First-principles data

Crystal	Symmetry	Method	Calculated band gap E_g [eV]	measured
Pt3Te2	R32	r2SCAN+rVV10	0.00	-
ScAsO3	R3m	HSE06	5.69	-
In2ZnGeN4	I-42m	r2SCAN	0.77	-
AgAsF6	Fm-3m	HSE06	4.07	-
HgAg2GeSe3S	Cm	r2SCAN+rVV10	0.30	-
chalcopyrite CdGeP2	I-42d	HSE06	1.68	band gap 1.8 eV
V5CuO12	C2	HSE06	1.38	-
Ti2PbO6	P-31m	HSE06	2.42	-
Ga6FeGe2	P-62m	r2SCAN	0.00	-
ordered Ba0.5Ca0.5Te2	I422	HSE06	0.93	-
Au3Zr5	P4/mmm	r2SCAN	0.00	-
Ruddlesden-Popper Ba2PbO4	I4/mmm	HSE06	2.47	band gap 1.7 eV (tetragonal, powder)
GaCdCuS3	Cm	HSE06	1.46	-
Li2Cu2ZrSe4	I-42m	HSE06	2.94	-
LiAgO2	P21/c	HSE06	2.17	-
Ba11Cd6Sb12	C2/m	r2SCAN+rVV10	0.45	-
Ba8As5H	C2	HSE06	1.83	-
HgGd2O4	C2/m	HSE06	3.83	-
KSi2O5H	C2/m	HSE06	6.63	-
PdSr2O3	Immm	DD-r2SCANH with spin-orbit coupling	2.52	-
Sb3AsTe3	R3m	HSE06	0.05	-
V2Ba3O7	I4/mmm	HSE06	1.21	-
CuAu-ordered CuInS2	P-4m2	HSE06	1.13	CuInS2 (tetragonal, I-42d): band gap 1.5 eV (direct)
ZrSe3	P2_1/m	HSE06	1.04	optical gap 1.25 eV (ZrSe3 type)
S	R-3	HSE06	2.93	S (Fddd): band gap 2.65 eV (298 K)
CrAlCl6	C2	HSE06	4.05	-
Mn6Li5O12	P1	HSE06	2.83	-
Ba3FeSbO7	I4mm	HSE06	2.53	-
VAgP2S6	P1	HSE06	1.76	-
FeCr2O4	I41/amd	r2SCAN+U	1.97	FeCr2O4 (Fddd): band gap 2.5 eV (single crystal, 10 K, optical conductivity onset from reflectivity)
As2Cl4	P-1	HSE06	3.30	-
chalcopyrite BeSiAs2	I-42d	r2SCAN0	2.44	-